DFT results

r²SCAN+rVV10 predicts that Pb$_3$SnTe$_4$ (Pm$\bar{3}$m, #221) has a volume of 33.8 Å³ per atom.

r²SCAN+rVV10 predicts that bismuthinite (bismuth sulphide) has a density of 6.37 g/cm³ and a cohesive energy of 3.30 eV/atom. As measured, Bi2S3 (Pnma) has a density of 6.78 g/cm³ (bismuthinite, natural mineral) and a cohesive energy of 2.89 eV per atom (heats of formation).

DFT-r2SCAN predicts that V$_{16}$Se$_{15}$I (Cm, #8) has a formation energy of -0.97 eV per atom.

DFT-r2SCAN predicts that lanthanum oxytelluride (I4/mmm, #139) has a volume of 22.5 Å³ per atom. Measurements on it find a volume of 22.26 Å³/atom (diffraction).

DFT-r2SCAN gives glaserite-type Rb$_3$YV$_2$O$_8$ a net magnetic moment of 0.00 μB per atom.

DFT-r2SCAN gives Pt$_7$Ag$_4$ (R$\bar{3}$m, #166) a bulk modulus of 201 GPa.

DFT-r2SCAN gives the Hf$_2$Ga (101) surface (I4/mcm, #140) a surface energy of 1.99 J/m².

DFT-HSE06 gives HgC$_4$N$_2$H$_{14}$Cl$_4$ (P2$_1$/c, #14) a calculated least direct gap of 3.48 eV and a calculated band gap with spin-orbit coupling of 3.37 eV.

DFT-PBEsol gives the cobalt digermanide (311) surface (Cmce, #64) (without spin polarization) a surface energy of 1.36 J/m².

r²SCAN+rVV10 predicts that Ag$_2$HgGeTe$_4$ (I$\bar{4}$, #82) has a density of 6.55 g/cm³, an energy above competing phases of 7 meV/atom and a cohesive energy of 2.73 eV/atom.

DFT-r2SCAN predicts that Y$_4$Al$_2$O (I4/mmm, #139) has a shear modulus of 41 GPa and a Young's modulus of 104 GPa.

r²SCAN+rVV10 predicts that the half-Heusler YbNiSb (100) surface has a surface energy of 1.30 J/m².